DFT results

At the GW (G0W0@r2SCAN) level, Mg2In3AlO8 [R-3m] shows a theoretical minimum direct energy gap of 4.125 eV.

According to WC, Ti2ZnNi3Al2 [P-4m2] has an E_form of -0.6 eV per atom.

According to Stillinger-Weber (force field), CdHg4Se3Te2 [Imm2] (+0.8% biaxial strain in the (001) plane) (remark: without LO-TO splitting) has a maximum zone-center phonon frequency (no LO-TO splitting) of 230 cm⁻¹.

At the r2SCAN level, CsInW2O8 [P-3m1] shows an average volume per atom of 20 A^3/atom.

At the LDA level, YVOSe2 [C2/m] (at 2.5 GPa) shows an electronic density of states near the Fermi level (within about 0.2 eV) of 0.813 states/eV per atom, a spin polarization around the Fermi energy of 94.52 % and a maximum local spin moment of 1.807 Bohr magnetons.

At the r2SCAN level, ScAgTiS4 [Imma] shows an average volume per atom of 21 A^3/atom.

At the PBEsol level, Al2In2PAsSb2 [Fmm2] (-2% uniaxial strain along [100]) shows an average volume per atom of 27 A^3/atom.

At the PBE0 level, Ba4N2HCl [R-3m] (on the lattice of Sr4N2HCl) (remark: without LO-TO splitting) shows a maximum zone-center phonon frequency (no LO-TO splitting) of 958 cm⁻¹.

According to non-SCC DFTB (tight binding), 27R-silicon carbide [R3m] (+3% uniaxial strain along [1-100], other dimensions held) has a min. optical phonon freq. at Γ (imag. as negative) of 93.45 cm⁻¹.

According to r2SCAN+D3(BJ), ZrSnPtSe6 [Cm] has an average volume per atom of 24 A^3/atom.

At the LDA level, potassium azide [P4/mmm] shows an average volume per atom of 16 A^3/atom. Measurements on KN3 (I4/mcm) find a volume of 16.62 Å³/atom (diffraction).

At the r2SCAN+SOC level, Hg2GePbBi4 [I-4] shows an E_form of 0.1 eV per atom.

At the r2SCAN level, Ba2ZrTiN4 [P4mm] (+2.4% biaxial strain in the (001) plane, other dimensions held) (remark: without LO-TO splitting) shows a maximum zone-center phonon frequency (no LO-TO splitting) of 775 cm⁻¹.

At the LAK level, Zr4InAl [P-6m2] shows an electronic density of states near the Fermi level (within about 0.2 eV) of 0.935 states/eV per atom.

At the r2SCAN+D3(BJ) level, indium monosulfide [R-3m] (-3% biaxial strain in the (0001) plane) shows an average volume per atom of 25 A^3/atom. In experiments on unstrained InS (Pnnm), the volume is 23.29 Å³/atom (diffraction).

According to HSE12, BeCd3TeS3 [R3m] (on the lattice of BeHg3TeS3) (remark: without LO-TO splitting) has a maximum zone-center phonon frequency (no LO-TO splitting) of 444 cm⁻¹.

At the PBEsol level, In4Al3As2Bi5 [R3m] (remark: without LO-TO splitting) shows a maximum zone-center phonon frequency (no LO-TO splitting) of 331 cm⁻¹.

At the PET-OMAD-S (machine-learned potential) level, Cu2CdGeTe4 [I-42m] shows an elastic constant C44 of 25.92 GPa, a polycrystalline Poisson's ratio ν (Hill average) of 0.333, a longitudinal acoustic velocity (polycrystalline average) of 3.543 km s⁻¹, an aggregate shear-wave velocity VS of 1.773 km s⁻¹ and an elastic Debye temperature θD of 194.7 K.

According to HSE06, MgCd4O5 [I4/m] (-1% biaxial strain in the (100) plane) has an average volume per atom of 12 A^3/atom.

According to HSE06, Li10N3Br [P-6m2] (+2% biaxial strain in the (0001) plane) has a strain perpendicular to the (0001) plane of -0.231 %.

According to HSE06, BaSrAu2P2 [P-3m1] (remark: without LO-TO splitting) has a maximum zone-center phonon frequency (no LO-TO splitting) of 200 cm⁻¹.

According to AM05, Y2PtO2 [I4/mmm] (remark: doubtful) has an electronic density of states near the Fermi level (within about 0.2 eV) of 0.009 states/eV per atom.

According to SevenNet-l3i5 (machine-learned potential), HfV3CN3 [Amm2] has an E_form of -1.1 eV per atom.

At the r2SCAN+rVV10 level, ZrNi2Si2 [I4/mmm] (-1.5% biaxial strain in the (110) plane) shows an electronic density of states near the Fermi level (within about 0.2 eV) of 0.531 states/eV per atom, an energy difference ΔE with respect to the unstrained lattice of 6.531 meV/atom and a mean biaxial stress (tension positive) of -5.266 GPa.